Compound & Symmetry & Case & Theory & Remark & Net moment [μB per atom] & experimental value \\
\hline
trigonal Cs2LiVI6 & P-3m1 & +2% [0001] uniaxial strain & r2SCAN meta-GGA & - & 0.20 & - \\
CsPrCdSe3 & Cmcm & - & HISS & - & 0.33 & - \\
trigonal VSn4S10 & P-3m1 & - & r²SCAN+rVV10 & - & 0.07 & - \\
orthorhombic Mg3HfTi2Ag6 & Cmmm & -1% [100] uniaxial strain & HISS & - & 0.27 & - \\
FeNi4Zn3 & P4/mmm & - & r2SCAN meta-GGA & - & 0.48 & - \\
hexagonal Mn2Co3Si & P63/mmc & keeping the Ti2Co3Si lattice & r2SCAN meta-GGA & - & 2.03 & - \\
trigonal Li2ReCl6 & P-31m & - & HSE06 hybrid DFT & not the ground state & 0.33 & - \\
tetragonal TiFe2Al & P4/mmm & - & DFT-LDA & - & 0.06 & TiFe2Al (phase not stated): saturation moment per atom 0.0275 μB (4.2 K) \\
orthorhombic Ni3Co3Ga2 & Pmmm & - & DFT (PBEsol) & - & 0.60 & - \\
monoclinic CrPTe3 & C2/m & +1% equibiaxial strain in (001) & rev-vdW-DF2 & - & 0.54 & - \\
tetragonal YPt2Ni & P4/mmm & - & MS2 & - & 0.13 & - \\
tetragonal PrNiO2 & P4/mmm & - & r2SCAN meta-GGA & - & 0.74 & - \\
MnCoFe2Ni2 & P2/m & on the lattice of MnCoPt2Ni2 & DFT (PBEsol) & - & 1.93 & - \\
rhombohedral ReF6 (rhenium hexafluoride) & R-3 & - & SCAN+rVV10 & - & 0.14 & - \\
tetragonal TaMoCo5Cu & P4/mmm & - & r²SCAN+SOC & - & 0.12 & - \\
Co4N & Pm-3m & +2% uniaxial strain along [001], other dimensions held & SCAN & - & 1.33 & - \\
tetragonal ErRhIn5 & P4/mmm & - & r2SCAN meta-GGA & - & 0.36 & - \\
EuPd3B & Pm-3m & - & PBEsol+U & - & 1.41 & - \\
tetragonal Ta2MnPt9 & P4/mmm & - & BEEF-vdW & - & 0.41 & - \\
tetragonal Fe4CoAl5 & P4/mmm & - & DFT (PBEsol) & - & 0.26 & - \\
Cs2RbCuF6 & Fm-3m & - & r2SCAN meta-GGA & - & 0.20 & - \\
cubic Mn6Ga2C & Fm-3m & - & PBEsol+SOC & - & 1.28 & - \\
BaSrCrSnO6 & F-43m & - & r2SCAN meta-GGA & - & 0.20 & - \\
tetragonal UAsTe & P4/nmm & - & DFT (PBEsol) & - & 0.74 & UAsTe (I4/mmm): saturation moment per atom 0.43 μB (magnetization) \\